DFT results

[r2SCAN meta-GGA] Li5CuO4 (C2/m), -1.5% biaxial strain in the (100) plane: calculated smallest direct gap = 1.648 eV
[MGGAC] ordered MgS0.5Se0.5 (P-4m2): calculated smallest direct gap = 4.157 eV
[LC-ωPBE] Pb3GeSe4 (R-3m), on the lattice of Pb3SnSe4: calculated smallest direct gap = 5.069 eV
[DFT (PBEsol)] Be2Cd3SSe4 (Imm2): calculated smallest direct gap = 1.320 eV
[HSE06 hybrid DFT] chalcopyrite ZnSiN2, +1% biaxial strain in the (110) plane: calculated smallest direct gap = 4.792 eV, energy relative to the unstrained cell = 2.854 meV/atom, mean in-plane stress, positive in tension = 4.416 GPa
[GW (G₀W₀@r²SCAN)] ordered BaSe0.25Te0.75 (Cmmm): calculated smallest direct gap = 2.678 eV
[rSCAN] ordered Ga0.4Al0.6Sb (R3m), at 4 GPa: calculated smallest direct gap = 1.090 eV
[HSE06 hybrid DFT] In2TeSSe (Cc): calculated smallest direct gap = 2.308 eV
[HSE06 hybrid DFT] AlN, +3.38% shear strain between [0001] and [11-20]: calculated smallest direct gap = 5.561 eV [measured: unstrained AlN (wurtzite, P63mc): band gap 6.2 eV (298 K)]
[DD-RSH-CAM] Ba2MgCdZn2Se6 (C2/m), +0.8% biaxial strain in the (010) plane: calculated smallest direct gap = 3.332 eV
[mBEEF] Li2YO6I (R-3), at 12 GPa: calculated smallest direct gap = 4.300 eV
[PBE0-1/3] CsNa2Bi (Fm-3m): calculated smallest direct gap = 1.506 eV
[HSE06 hybrid DFT] InAl3PAs3 (Pmm2), at 8 GPa: calculated smallest direct gap = 1.918 eV
[WC] Cd4SSeTe2 (I-42m), on the lattice of Hg4SSeTe2: calculated smallest direct gap = 0.318 eV
[GW (G₀W₀@HSE06)] ordered Ge0.25Si0.75 (Cmcm), -2.25% biaxial strain in the (001) plane: calculated smallest direct gap = 0.825 eV
[r2SCAN meta-GGA] InAlB2As4 (Pmm2): calculated smallest direct gap = 0.470 eV
[TASK] InGa5PSb5 (Pmm2): calculated smallest direct gap = 0.615 eV
[GW (G₀W₀@r²SCAN)] CuGa3As2Te2 (P-4m2), +0.5% biaxial strain in the (110) plane: calculated smallest direct gap = 0.662 eV
[HSE06 hybrid DFT] MgHg4STe4 (Imm2): calculated smallest direct gap = 0.300 eV
[DFT-LDA] Al3PAs2 (Cmc21): calculated smallest direct gap = 1.823 eV
[HSE06+D3(BJ)] 4H-GaSe, +1% uniaxial strain along [1-100]: calculated smallest direct gap = 1.768 eV [measured: GaSe (P63mc): band gap 2.3 eV (film, 3 layers, 77 K, scanning tunnelling spectroscopy)]
[HSE06 hybrid DFT] Rb2NaIrO6 (Fm-3m): calculated smallest direct gap = 1.348 eV, median energy of the optical transitions = 2.993 eV
[ωB97X] AlAsO4 (Cmmm): calculated smallest direct gap = 8.807 eV
[mTASK] CaO: calculated smallest direct gap = 6.143 eV [measured: smallest direct gap 6.88 eV (NaCl structure, 2 K, at X)]